First-principles data

We ran vdW-DF-cx on fcc argon and found that its atomic volume is 42.8 Å³/atom. When Ag2CuPS4 (space group I-42m) is calculated with DFT-PBEsol, the atomic volume is 19.4 Å³/atom. When Ti6MoAl5 (space group Cmmm) is calculated with DFT (r2SCAN), the atomic volume is 15.9 Å³/atom. We ran r2SCAN+D3(BJ) on C32H22O2 (space group P21/c) (at 2 GPa) and found that its atomic volume is 8.3 Å³/atom. Measurements on C32H22O2 (P21/c) at ambient pressure find a volume of 9.72 Å³/atom (93 K, diffraction). When C5H8Te3 (space group C2/c) (at 6 GPa) is calculated with HSE06+D3, the atomic volume is 11.3 Å³/atom. When NbFe2Co8 (space group C2/m) is calculated with DFT-PBEsol, the atomic volume is 11.0 Å³/atom. When PbCdSeTe (space group P-4m2) is calculated with PET-OMat-S (machine-learned potential), the atomic volume is 38.7 Å³/atom. When Ge4SeTe3 (space group Cm) is calculated with DFT (r2SCAN), the atomic volume is 26.9 Å³/atom. When Ta4AlW5 (space group P4/mmm) (biaxially strained by -1.2% in the (100) plane) is calculated with EAM (force field), the atomic volume is 16.6 Å³/atom. When RhPt8 (space group I4/mmm) (+1.5% strain applied along the [001] axis) is calculated with r2SCAN+SOC, the atomic volume is 15.2 Å³/atom. When Cs3SO4F (space group I4/mcm) is calculated with vdW-DF-cx, the atomic volume is 20.0 Å³/atom. When Ti4AlN3 MAX phase (biaxially strained by -2.4% in the (0001) plane) is calculated with MACE-MPA-0 (machine-learned potential), the atomic volume is 10.9 Å³/atom. As measured, unstrained Ti4AlN3 (P63/mmc) has a volume of 11.33 Å³/atom (diffraction). When PtCu6Ge (space group P-6m2) is calculated with MS1, the atomic volume is 12.2 Å³/atom. We ran DFT (r2SCAN) on Nb4W5 (space group C2/m) and found that its atomic volume is 16.7 Å³/atom. When monoclinic magnesium tungstate (-1% strain applied along the [010] axis) is calculated with PET-OMAD-S+D3(BJ) (machine-learned potential), the atomic volume is 10.7 Å³/atom. In the lab, unstrained MgWO4 (P2/c) shows a volume of 11.00 Å³/atom (diffraction). We ran MS-PBEl on ZrV2SiC4 (space group P3m1) and found that its atomic volume is 12.2 Å³/atom. We ran DFT (r2SCAN) on RuIrO4 (space group Pmn21) (biaxially strained by -1.2% in the (001) plane) and found that its atomic volume is 10.5 Å³/atom. When CsSnBr3 (space group P4/mbm) (+3% biaxial strain in the (001) plane) is calculated with hybrid DFT (HSE06), the atomic volume is 41.6 Å³/atom. When Na2CuSbS4 (space group Amm2) (biaxially strained by +1.5% in the (001) plane) is calculated with MACE-MPA-0 (machine-learned potential) (remark: doubtful: it relaxed to a cell whose proportions differ from the given one's by over 8%), the atomic volume is 25.5 Å³/atom. When Sc4CoCu2Ga (space group R-3m) (biaxially strained by +2.4% in the (10-10) plane) is calculated with DFT (r2SCAN), the atomic volume is 17.3 Å³/atom. When Mg8Ag6AlIn (space group I4/mmm) is calculated with DFT (r2SCAN), the atomic volume is 18.8 Å³/atom. When A15 Ti3Ir (+2.25% strain applied along the [110] axis) is calculated with hybrid DFT (HSE06), the atomic volume is 15.6 Å³/atom. As measured, unstrained Ti3Ir (Pm-3n) has a volume of 15.71 Å³/atom (diffraction). We ran DFT (r2SCAN) on chalcopyrite CuBSe2 (space group I-42d) (+1% biaxial strain in the (100) plane) and found that its atomic volume is 17.1 Å³/atom. When Ba2Au6SiGe (space group P4mm) (at 6 GPa) is calculated with PET-OMat-S (machine-learned potential), the atomic volume is 22.0 Å³/atom.